Experimentally, TaB2 (P6/mmm) has a volume of 8.90 Å³/atom (diffraction). SCAN predicts that AlB2-type TaB2 has a volume of 9.0 Å³/atom.